Simulation summary

Crystal & Symmetry & Case & Functional & Remark & Calculated minimum direct energy gap [eV] & experiment \\
\hline
MnPSe3 (manganese selenophosphate) & R-3 & - & vdW-DF-cx & - & 0.95 & band gap 2.29 eV (295 K, optical transmission) \\
sylvanite (AgAuTe4) & - & - & r2SCANh & - & 0.88 & - \\
HgIn2Te4 & I-42m & at the r2SCAN+rVV10 geometry & G0W0@r2SCAN & - & 1.38 & band gap 0.9 eV (defect stannite, single crystal, 300 K, direct, E perpendicular to c, electroreflectance) \\
ottemannite ditin trisulfide & - & - & PBE0 & - & 2.38 & - \\
α-trizinc diphosphide & - & - & rVV10 & - & 0.30 & band gap 1.5 eV \\
gamma-CsPbI3 & Pnma & - & r2SCAN+rVV10 & - & 2.06 & - \\
vacancy-ordered double perovskite cesium hexabromotellurate(IV) & Fm-3m & - & r2SCAN0 & - & 3.70 & - \\
iron pyrite (FeS2) & - & - & BEEF-vdW & - & 0.67 & - \\
Ba2SmInSe5 & Cmc21 & - & r2SCAN0 & 4f levels left out & 2.98 & - \\
B2 caesium chloride & - & at the r2SCAN+rVV10 geometry & B3LYP & - & 7.04 & band gap 8.3 eV (CsCl type, mostly low-temperature values) \\
KPb2Cl5 (potassium lead chloride) & P2_1/c & - & HSE06 hybrid DFT & it relaxed far from the starting structure & 4.78 & band gap 4.79 eV (monoclinic) \\
beta-KBiSe2 & - & - & HSE06, corrected for spin-orbit coupling & - & 1.51 & KBiSe2 (alloy, Fm-3m): band gap 0.84 eV (diffuse reflectance) \\
cubic dimagnesium germanide & - & r2SCAN-optimized structure & G0W0@PBE & - & 1.66 & smallest direct gap 1.64 eV (antifluorite, E0 transition at k = 0, tentative assignment, electroreflectance) \\
Ba2BiInSe5 & Cmc21 & - & r2SCAN0 & - & 3.07 & - \\
marcasite iron ditelluride & - & - & B3LYP & - & 2.20 & - \\
tetragonal scheelite bismuth orthovanadate & - & r2SCAN-optimized structure & HSE06 hybrid DFT & - & 3.37 & - \\
vacancy-ordered double perovskite rubidium hexabromotellurate(IV) & - & - & RPBE & - & 2.45 & - \\
Bi4GeTe7 & P-3m1 & at the r2SCAN+rVV10 geometry & DD-r2SCANH & - & 0.92 & band gap 0.22 eV (0 K, intrinsic conductivity against temperature) \\
Ba3Sr2Ti5O15 & C2/m & r2SCAN-optimized structure & HSE06 hybrid DFT & - & 3.38 & Ba0.6Sr0.4TiO3 (alloy, Pm-3m): smallest direct gap 3.55 eV (film, optical transmission) \\
o-silicon monophosphide & - & - & HSE06+D3 & - & 1.71 & band gap 1.71 eV \\
BeAl6O10 (beryllium hexaaluminate) & P2_1/c & - & r2SCAN0 & - & 8.97 & - \\
CsVO3 (cesium vanadium trioxide) & Pbcm & r2SCAN-optimized structure & TASK & - & 3.90 & - \\
LaPO4 (lanthanum(III) phosphate) & P2_1/c & r2SCAN-optimized structure & HISS & - & 8.60 & band gap 8.7 eV \\
K2S & Fm-3m & - & vdW-DF2 & - & 2.16 & - \\